Calculated properties

1. PdRb2Te2 (Immm, no. 71): SG4 volume 34.4 Å³ per atom
2. Pd5GaP (P4/mmm): optB88-vdW volume 15.2 Å³ per atom
3. SrCa2Zn2P4 (C2/m): r2SCAN volume 21.3 Å³ per atom
4. TaPt2 (I4/mmm): PET-OMAD-S (machine-learned potential) volume 15.9 Å³ per atom [measured: TaPt2 (Cmcm): volume = 15.90 Å³/atom (diffraction)]
5. Zn2MgSrSi2 (C2/m, no. 12): PET-MAD-S 1.6 (machine-learned potential) volume 20.2 Å³ per atom
6. Mg4RbSb3 (P4/mmm, no. 123), P = 8 GPa: optB86b-vdW volume 25.2 Å³ per atom
7. HfRu3B (Pm-3m): SevenNet-l3i5 (machine-learned potential) volume 13.9 Å³ per atom
8. AlCuS2 (P-4m2, no. 115): PBEsol volume 18.0 Å³ per atom [measured: AlCuS2 (I-42d): volume = 18.57 Å³/atom (diffraction)]